First-principles data

Within EAM (force field), AgAl (P-6m2) (remark: doubtful: it relaxed to a cell whose proportions differ from the given one's by over 8%) is found to have a volume of 16.9 A^3/atom. Experimentally, AgAl (R-3m) has a volume of 17.18 Å³/atom (diffraction).
Within PET-MAD-S 1.6 (machine-learned potential), Ga₂AlAsSb₂ (Imm2) (biaxially strained by -1% in the (001) plane) is found to have a volume of 26.6 A^3/atom.
Within GGA-PBEsol, Ti₄Co₇Ge₆ (Im-3m) (under +2.25% shear between [110] and [001]) is found to have an E(ε) − E(0) of 2.433 meV per atom and a τ of 2.719 GPa.
Within HSE06, ScIn₃O₆ (Cm) is found to have a calculated E_gap of 3.38 eV.
Fe₃TeO₆ (R3) was studied in GGA-PBE, where its DOS near E_F (about ±0.2 eV) equals 0.730 states/eV per atom, its near-E_F spin polarization equals -36.91 % and its largest on-site spin moment equals 3.654 μB.
Within LDA, ordered GaSbSe₁.₅Te₁.₅ (C2/m) is found to have a formation enthalpy of -0.18 eV/atom.
ordered Hf₀.₂₅Zr₀.₂₅Ti₀.₅O₂ (I-4) was studied in GGA-PBE, where its volume equals 10.9 A^3/atom.
Ba₂NbTiO₆ (P4/mmm) (+2% (110) biaxial strain, out-of-plane dimension fixed) was studied in SCAN, where its DOS near E_F (about ±0.2 eV) equals 0.219 states/eV per atom.
Within PBE+D3(BJ), Hf3V2Se10 (P-3m1) (+3% biaxial strain in the (0001) plane, other dimensions held) (remark: doubtful) is found to have a DOS near E_F (about ±0.4 eV) of 0.586 states/eV per atom, a largest on-site spin moment of 0.000 μB, an E(ε) − E(0) of 45.91 meV per atom and a near-E_F spin polarization of 69.94 %.
Within GGA-PBEsol, Sc2InAl2N5 (R-3m) is found to have a m_e* of 0.53 m₀.
Within SevenNet-l3i5 (machine-learned potential), Cd₄CCl₄ (I4/mmm) is found to have a softest optical mode frequency at q = 0 (negative if unstable) of 42.24 cm⁻¹.
Within rev-vdW-DF2, Hf₂Si₆C₅Ge₃ (P3m1) is found to have a volume of 14.5 A^3/atom.
An ultrathin sheet of FePS₄ (fixed NiPS₄ cell) was studied in LDA, where its vacuum work function equals 5.52 eV.
ZnSiN2 (P3m1) (at 9 GPa) was studied in PBE+D2, where its calculated min. direct gap equals 0.961 eV.
In2GaSe2S2 (P3m1) (at 2 GPa) was studied in r2SCAN+D3(BJ), where its DOS near E_F (about ±0.2 eV) equals 0.446 states/eV per atom.
Within HSE06@PBE, lead hexafluorosilicate (PbSiF₆) (R-3) (+1% (10-10) biaxial strain, out-of-plane dimension fixed) is found to have a calculated min. direct gap of 7.422 eV.
Within GGA-PBE, ordered RuSi₀.₂₅Ge₀.₇₅ (R3) (remark: doubtful: it includes the strain energy of another functional's geometry) is found to have a formation enthalpy of -0.33 eV/atom.
Within rev-vdW-DF2, CdI2-type platinum diselenide (biaxially strained by -3% in the (0001) plane) is found to have a volume of 21.2 A^3/atom. Experiment gives unstrained PtSe2 (P-3m1) a volume of 20.18 Å³/atom (diffraction).
MgZn3S4 (P3m1) (+1.5% biaxial strain in the (0001) plane) was studied in GGA-PBEsol, where its strain along the (0001) plane normal equals -0.996 %.
Within LDA, cubic MgPb₂TeO₆ is found to have a m_e* of 0.46 m₀.
1T-platinum ditelluride was studied in r2SCAN+D3(BJ), where its DOS near E_F (about ±0.2 eV) equals 0.388 states/eV per atom and its average v_F equals 5.625 10⁵ m/s.
MnFe₂Pd₄Ni₅ (P4mm) (biaxially strained by -1.2% in the (110) plane) was studied in PET-OMat-S (machine-learned potential), where its volume equals 12.5 A^3/atom.
Within GGA-PBEsol, trigonal cesium antimony chloride (P321) (at a pressure of 4 GPa) is found to have a m_e* of 0.39 m₀.
An ultrathin sheet of titanium dibromide (TiBr₂) (fixed ZrBr₂ cell) was studied in GGA-PBEsol, where its E_vac − E_VBM equals 4.35 eV.
Within rev-vdW-DF2, 1T-titanium disulfide (remark: without LO-TO splitting) is found to have an ω_max(Γ) of 367 cm⁻¹.
cesium platinum iodide (Cs₂PtI₆) (Fm-3m) (biaxially strained by +0.8% in the (111) plane) was studied in r2SCAN+rVV10, where its volume equals 41.2 A^3/atom. In the lab, unstrained Cs2PtI6 (Fm-3m) shows a volume of 40.73 Å³/atom (diffraction).
Ti₃Co₃Ge₂Si (P-6) (under +3% shear between [11-20] and [1-100]) was studied in RPBE, where its DOS near E_F (about ±0.2 eV) equals 0.754 states/eV per atom.
In₃AuSn (Cm) was studied in GGA-PBEsol, where its DOS near E_F (about ±0.2 eV) equals 0.372 states/eV per atom.
Within GGA-PBE, ordered Sr₀.₅Ca₀.₅CuSb (P-3m1) ([0001] axis strained uniaxially by -1%) is found to have a calculated E_gap of 0.00 eV.
MgSnAs₂ (I-42d) (fixed MgGeAs₂ cell) was studied in r²SCAN, where its average nearest-neighbour interatomic distance equals 2.516 Å and its average distance from the Sn site to its 4 nearest neighbors equals 2.536 Å.
Within r²SCAN, CdMnTe₂ (Cm) is found to have a formation enthalpy of -0.58 eV/atom.
Within RPBE, nickel (Ni) (remark: doubtful) is found to have a total magnetic moment per atom of 0.64 μB/atom. Experiment gives it a saturation moment per atom of 0.61 μB (fcc, 298 K).